Calculations on MnNiTe2 (P-3m1) with DFT (r2SCAN) (remark: doubtful) yield a net moment of 0.79 μB per atom.

With DFT (r2SCAN), we obtain for the Pt-Co-Ni compound PtCoNi6 (R-3m) a net moment of 0.78 μB per atom.

Calculations on SrInNiO4 (Pnma) with PBE+U yield a net moment of 0.00 μB per atom.

Calculations on cubic FeF3 (Pm-3m) with DFT (r2SCAN) yield a net moment of 1.25 μB per atom.

Calculations on MnFeCo (I4mm) (+2.25% shear strain between [100] and [001]) with DFT (PBEsol) (remark: doubtful) yield a net moment of 0.42 μB per atom.

With DFT (PBEsol), we obtain for lithium cobalt oxide (LiCo2O4) (Imma) (remark: not the ground state) a net moment of 0.49 μB per atom.

Calculations on MnNi3GeO7 (P6_3) with DFT (r2SCAN) yield a net moment of 0.00 μB per atom.

Calculations on MnSbS3 (R-3) (ε_biax = -1.6% in the (0001) plane) with r2SCAN+rVV10 yield a net moment of 0.00 μB per atom.

With DFT (PBE), we obtain for the Fe-Co-Pt-Ni compound Fe3CoPt4Ni4 (Pmm2) (uniaxially strained by +1% along [100]) a net moment of 1.26 μB per atom.

Calculations on FeZnSSe (Cm) (+2.4% biaxial strain in the (001) plane) with DFT (PBE) yield a net moment of 0.00 μB per atom.

With PBE+U, we obtain for gadolinium iridium germanide (GdIr9Ge2) (I4_1/amd) a net moment of 0.59 μB per atom.

With MS2, we obtain for manganese indium carbide (Mn3InC) (Pm-3m) (with the lattice vectors of Ti3InC) a net moment of 2.02 μB per atom.

With LDA+U, we obtain for niobium vanadium oxide (Nb3VO8) (Cmmm) (remark: not the ground state) a net moment of 0.26 μB per atom.

In experiments on unstrained Fe2O3 (α (hematite), R-3c), the saturation moment per atom is 0.002 μB (in a saturating field, along perpendicular to [111], weak ferromagnetic moment of canted antiferromagnet). With DFT (PBE), we obtain for iron oxide (Fe2O3) (R-3c) (-3% biaxial (0001) strain at constant perpendicular cell length) a net moment of 0.40 μB per atom.

Experimentally, unstrained YCo5 (P6/mmm) has a saturation moment per atom of 1.388 μB. With RPBE, we obtain for the Y-Co compound YCo5 (P6/mmm) (ε_biax = -1.5% in the (0001) plane) a net moment of 1.16 μB per atom.

Calculations on cesium manganese molybdenum oxide (CsMnMo2O8) (P-1) with DFT (r2SCAN) yield a net moment of 0.00 μB per atom.

Calculations on a freestanding sheet of nickel oxide (NiO) (in-plane strain: -2%, biaxial) with hybrid DFT (HSE06) (remark: doubtful: the cells may be in different spin or electronic states, so their differences needn't come from the stated change) yield a net moment of 0.00 μB per atom.

Calculations on lead zirconium ruthenium oxide (Pb2ZrRuO6) (R3m) with LAK yield a net moment of 0.20 μB per atom.

Experimentally, Ni0.5Pt0.5 (alloy, Fm-3m) has a saturation moment per atom of 0.22 μB (average moment per atom). Calculations on the Ni-Pt compound NiPt (R-3m) with DFT (r2SCAN) yield a net moment of 0.54 μB per atom.

Measurements on unstrained Cr2ZnS4 (Fd-3m) find a saturation moment per atom of 0.8571 μB (single crystal, in a saturating field, 1.5 K, pulsed-field magnetisation). Calculations on thiospinel Cr2ZnS4 (ε_biax = -2.4% in the (001) plane) with DFT (PBE) yield a net moment of 0.86 μB per atom.

Calculations on strontium zinc iron oxide (Sr3ZnFe2O6) (P4/mmm) with DFT (LDA) yield a net moment of 0.44 μB per atom.

With DFT (PBE), we obtain for molybdenum chromium silicide (MoCrSi2) (P2_1) (ε_biax = -2.4% in the (001) plane) (remark: doubtful) a net moment of 0.30 μB per atom.

With revTPSS, we obtain for titanium bismuth iron oxide (TiBiFe2O6) (R3) (ε_biax = +4.5% in the (0001) plane) a net moment of 0.01 μB per atom.

With DFT (r2SCAN), we obtain for the Ta-Mn-Fe compound TaMnFe (Amm2) (uniaxially strained by -3% along [100]) a net moment of 1.05 μB per atom.